DFT results

Task: estimate the DFT (r2SCAN) result for the (0001) surface plane of HfMnNi₄Ga₂ in R3̄m, No. 166.
Answer: specific surface energy 1.84 J/m^2

Task: estimate the DFT (r2SCAN) result for GaAl₂Bi₂ in I4̄, No. 82.
Answer: volume 30.7 Å³ per atom

Task: estimate the DFT (r2SCAN) result for Ti₃CdN in Pm3̄m, No. 221.
Answer: maximum magnetic moment on an individual atom 0.25 μ_B, μ_0M_s 0.00 T, absolute DOS spin polarization at EF 0.00 % and min(E_non-FM) − EFM -5 meV per magnetic atom

Task: estimate the DFT (r2SCAN) result for Li₄ReO₅ in I4/m, No. 87.
Answer: incompressibility 88 GPa

Task: estimate the DFT (r2SCAN) result for TbReCo in Imma, No. 74.
Answer: mass per unit volume 12.95 g/cm3, energy relative to competing phases 70 meV atom⁻¹ and D(EF) 0.84 per eV per atom

Q: What does DFT (r2SCAN) give for Rb₄Au₃Br in Im3̄m, No. 229 (temperature: 300, carriers: holes, doping: 19)?
A: The effective polar-optical-phonon (POP) energy is 12 meV and the longitudinal (P-wave) modulus fed into AMSET is 29 GPa.

Task: estimate the phonons at Γ and the response to a field (r2SCAN+rVV10) result for Ba₄Bi₂O in I4mm, No. 107.
Answer: AMSET input static dielectric constant ε0 22.3 and effective polar-optical-phonon (POP) energy 18 meV

Q: What does DFT (r2SCAN) give for the (111) surface plane of pyrochlore La₂Hf₂O₇ (remark: may be polar)?
A: The specific surface energy is 1.56 J/m^2.

Task: estimate the DFT (r2SCAN) result for BeGeP₂ in Pna2₁, No. 33.
Answer: lattice thermal conductivity along the a axis at 300 K from the Boltzmann transport equation with r2SCAN 52.95 W/m·K, BTE-calculated b-direction phonon thermal conductivity κph at 300 K in r2SCAN 53.48 W/m·K, lattice contribution to the c-axis thermal conductivity at 300 K from Boltzmann transport theory at the r2SCAN level 53.11 W/m·K, phonon mean free path at 50% cumulative lattice thermal conductivity at 300 K (BTE, r2SCAN) 483.3 nm, κL (avg., isotopically pure, 300 K, r2SCAN-BTE) 63.23 W/m·K and r2SCAN BTE 4ph share of heat-carrying phonon scattering at T = 300 K 4.7 %

Task: estimate the r2SCAN+DMFT at 600 K with no U on the anions, paramagnetic result for Li₈Ti₃TaN₈ in P3̄m1, No. 164 (double counting: following, bands: r2scan, kelvin: 600, wavelength: 5000).
Answer: first plasmon energy from dynamical mean-field theory, for the best-conducting or mean polarisation 1.07 eV

Task: estimate the HSEsol result for CsHgBSe₃ in Cmcm, No. 63.
Answer: optical permittivity ε_opt 4.15, lowest zone-center optical phonon frequency -29 cm⁻¹ and top of the phonon spectrum at Γ with the LO–TO correction applied 822 cm⁻¹

Q: What does DFT (r2SCAN) give for FeNi₉ in P4/m, No. 83?
A: The maximum magnetic moment on an individual atom is 3.11 μ_B, the μ_0M_s is 1.03 T, the absolute DOS spin polarization at EF is 72 % and the min(E_non-FM) − EFM is 44 meV per magnetic atom.
Measurements on Fe0.1Ni0.9 (alloy, Fm-3m) find an ordered moment of 2.58 μB (polycrystal, for Fe, 298 K, disordered, neutron scattering) and a saturation moment per atom of 0.868 μB (5 K, SQUID magnetometry).

Task: estimate the Meep, on r2SCAN with the gap of HSE06 result for orthorhombic Bi₄Ti₃O₁₂ in Aea2, No. 41.
Answer: zone efficiency of a planar lens at 633 nm 53 %

Task: estimate the DFT (r2SCAN) result for AgMnSe2 in R3m.
Answer: ΔEf -0.51 eV per atom

Q: What does DFT (r2SCAN) give for Sc₅Zr₄TiCo₅Ni₅As₁₀ in R3m, No. 160?
A: The E-modulus is 208 GPa.

Task: estimate the DFT (r2SCAN) result for the (110) surface plane of InGa₇O₁₂ in P1̄, No. 2.
Answer: specific surface energy 0.61 J/m^2

Task: estimate the r2SCAN+rVV10 result for YBiZrO₄Cl₂ in I4mm, No. 107.
Answer: ΔEf -2.90 eV per atom

Task: estimate the phonons alone in r2SCAN, at 300 K result for Mg₂B₂N in R3̄m, No. 166 (spin-orbit: if heavy).
Answer: electron-phonon resistivity ρe-ph at T = 300 K 18.10 μΩ cm and conduction-electron mean free path at 300 K calculated with r2SCAN plus any correction for spin-orbit interaction 6.5 nm

Q: What does DFT (r2SCAN) give for K₂YO₂ in P3̄m1, No. 164?
A: The ΔEf is -2.29 eV per atom.

Task: estimate the DFT (r2SCAN) result for orthorhombic Sc₂Mo₃O₁₂.
Answer: incompressibility 33 GPa

Q: What does DFT (r2SCAN) give for BaZnOS in P6₃mc, No. 186?
A: The mass per unit volume is 4.85 g/cm3, the energy relative to competing phases is 66 meV atom⁻¹ and the atomisation energy per atom is 4.31 eV per atom.

Q: What does r2SCANh give for Ti₉SiO₂₀ in Cmmm, No. 65?
A: The optical permittivity ε_opt is 6.08, the lowest zone-center optical phonon frequency is -72 cm⁻¹ and the top of the phonon spectrum at Γ with the LO–TO correction applied is 847 cm⁻¹.

Q: What does DFT (r2SCAN) give for the (221) surface plane of HfTaCo in P4/mbm, No. 127 (spin-restricted)?
A: The specific surface energy is 2.43 J/m^2.

Q: What does r2SCAN, with independent particles give for TiTaWRe in F4̄3m, No. 216?
A: The Im(ñ) of the film at 365 nm is 2.67 and the n (film, λ = 365 nm) is 3.39.

Task: estimate the AMSET without the carriers' screening of phonons (r2SCAN's bands fitted to HSE06's, with spin-orbit coupling) result for BaTaNbSe₄ in Pbcm, No. 57 (temperature: 600, bands: hse06, carriers: holes, doping: 19).
Answer: S (AMSET, p = 10¹⁹ cm⁻³, T = 600 K) 382 μV K⁻¹, AMSET-calculated p-type power factor maximized over carrier concentration at 600 K 15.6 μW/(cm K²), peak thermoelectric power factor (PF) for holes along the most favorable axis calculated with AMSET at 600 K 22.3 μW/(cm K²), AMSET p-type PF_best/PF_worst at 600 K and the optimal doping for the best axis 2.9 and peak p-type ZT at 600 K with an assumed lattice thermal conductivity 0.71

Q: What does DFT (r2SCAN) give for BaMgMo₃O₈ in P6₃mc, No. 186?
A: The incompressibility is 95 GPa.

Q: What does r2SCAN+rVV10 give for Ca₄SnO₅ in I4, No. 79?
A: The net magnetization is 0.00 μB per atom.

Q: What does at 0 K, r2SCAN+rVV10 give for Na₂SbAsSeS₃ in P1, No. 1?
A: The maximum clamped Pockels coefficient r^S is 29.52 pm/V, the largest n³r at constant strain is 819.5 pm/V and the clamped (n³r/ε)_max with ε along the field is 48.71 pm/V.

Task: estimate the r2SCAN+rVV10 result for the (010) surface plane of CsNaY₂In(O₂)F₉ in Amm2, No. 38.
Answer: specific surface energy 0.60 J/m^2

Q: What does DFT (r2SCAN) give for TiReC₂ in P6₃/mmc, No. 194?
A: The incompressibility is 332 GPa.

Task: estimate the G0W0@r2SCAN result for CaB₂O₄(I).
Answer: theoretical minimum direct band gap (G0W0+SOC) 8.66 eV and theoretical ΔEg (direct minus fundamental, SOC-corrected G0W0) 0.18 eV

Task: estimate the Boltzmann equation in r2SCAN result for Au₄InGa₃O₈ in P6₃/mmc, No. 194 (temperature: 300, grain: 50).
Answer: directionally averaged lattice thermal conductivity κL at 300 K from the r2SCAN phonon BTE 12.18 W/m·K, minimum over directions of the lattice thermal conductivity κl at 300 K from r2SCAN Boltzmann transport 10.64 W/m·K, ratio of κL in the most conductive direction to that in the least conductive at 300 K (Boltzmann transport, r²SCAN) 1.44, mean ratio of phonon line width to phonon frequency at 300 K (DFT-BTE, r2SCAN) 1.69 % and isotropically averaged lattice contribution to the thermal conductivity for a crystallite size of 50 nm at 300 K (DFT, r2SCAN) 5.3 W/m·K